Calculated properties

PBEsol gives AgZn [Pm-3m] (on the lattice of HfZn) a bulk modulus B of 52 GPa.
HSE06 predicts that tetragonal In₂FeF₄ [No. 139] has a magnetization M of 0.57 μ_B/atom.
PBEsol predicts that rhombohedral Pb₂HfTiO₆ [No. 160] has a m_h* (harmonic average over directions) of 0.594 m_0, a G_H of 44.54 GPa, a modulus of elasticity (Hill average) of 121.1 GPa, a c11 of 256.4 GPa and a c12 of 116.3 GPa.
PBE gives trigonal VZr₂N₃ [No. 164] (remark: doubtful) an average DOS within approximately ±0.2 eV of the Fermi level of 0.526 states/eV per atom.
PBE gives orthorhombic W₂PtNi [No. 47] (+0.5% (001) biaxial strain) a maximum first-shell bond length around nickel of 2.739 Å and a strain perpendicular to the (001) plane of -0.335 %.
PBE predicts that KNaTiF6 [F-43m] has an a-axis length of 8.400 Å, a density of 2.510 g/cm³ and an average nearest-neighbor distance of 2.059 Å.
HSE06@PBE predicts that a sheet of SnBiSbTe4 (+1% biaxial strain in its plane) has an ionisation energy of 5.06 eV.
PBEsol gives tetragonal BaCuPbO₄ [No. 107] (+2.25% (100) biaxial strain) an average DOS within approximately ±0.2 eV of the Fermi level of 0.407 states/eV per atom and a strain energy E_s of 6.094 meV per atom.
PET-OMat-S (machine-learned potential) predicts that rhombohedral Ge₂SSe [No. 166] has a G_H of 33.92 GPa, a modulus of elasticity (Hill average) of 85.04 GPa, a c11 of 102.0 GPa, a c12 of 28.88 GPa, a c13 of 43.28 GPa and a c33 of 82.95 GPa.
LDA gives trigonal VSnS₄ [No. 164] a maximum spin magnetic moment on a single atom of 0.940 μ_B.
HSE06 predicts that Cs2Pb2Cl3I3 [P-4m2] (at 6 GPa) has a theoretical smallest valence-to-conduction band gap at the same k-point of 2.072 eV.
PBEsol gives orthorhombic ScHf₂Nb [No. 25] (-2% (001) biaxial strain) a maximum first-shell bond length around niobium of 3.177 Å and a strain perpendicular to the (001) plane of 2.000 %.
PBEsol predicts that B2 LiHg (+1.5% [110] uniaxial strain) has a theoretical band-gap energy of 0.00 eV.
SevenNet-0 (machine-learned potential) predicts that orthorhombic InCuO [No. 67] has a volume of 17.6 Å³/atom.
r²SCAN+D3(BJ) predicts that corundum-type gallium sesquioxide has a CBM effective mass of 0.25 m_0. When Ga2O3 (alpha (corundum, rhombohedral), R-3c) is measured, the electron mass is 0.316 m_e (film, along c, infrared ellipsometry).
RPBE predicts that Ba2BiTaO6 [P4/mmm] (at 12 GPa) has an average DOS within approximately ±0.2 eV of the Fermi level of 0.111 states/eV per atom.
PBE+D3(BJ) gives monoclinic CrF₂ (chromous fluoride) [No. 14] (-1.2% (100) biaxial strain) a magnetization M of 1.33 μ_B/atom.
LDA predicts that monoclinic NbW₂Mo₃ [No. 12] (+0.8% (001) biaxial strain) has an a-axis length of 10.02 Å, a cell length b of 3.162 Å, a cell parameter along the c axis of 6.258 Å, a density of 13.26 g/cm³, an average nearest-neighbor distance of 2.703 Å and a shortest Mo nearest-neighbour distance of 2.679 Å.
PBEsol gives tetragonal HfGeSi₄N₈ [No. 82] an a-axis length of 6.738 Å, a cell parameter along the c axis of 6.599 Å, a density of 5.270 g/cm³, an average nearest-neighbor distance of 1.767 Å, a shortest Hf nearest-neighbour distance of 1.997 Å and a maximum first-shell bond length around hafnium of 1.997 Å.
PBEsol predicts that PdCoNi6 [R-3m] has a volume of 11.1 Å³/atom.
PBEsol gives monoclinic PbS₂O₅ [No. 14] an average of the 3 shortest interatomic distances from the S site of 1.584 Å.
PBEsol gives Co4NiSi10 [R-3m] (+2% biaxial strain in the (0001) plane) an a-axis length of 3.836 Å, a cell parameter along the c axis of 45.51 Å, a density of 4.942 g/cm³, an average nearest-neighbor distance of 2.291 Å, a shortest Si nearest-neighbour distance of 2.259 Å and a maximum first-shell bond length around silicon of 2.723 Å.
PBE gives tetragonal KLiSe [No. 129] (+0.8% [100] uniaxial strain) a strain energy E_s of 0.199 meV per atom and a uniaxial stress (+ tensile, − compressive) of 0.310 GPa.
GW (G0W0@PBEsol) gives trigonal WMoSeTe₃ [No. 156] a theoretical band-gap energy of 0.99 eV.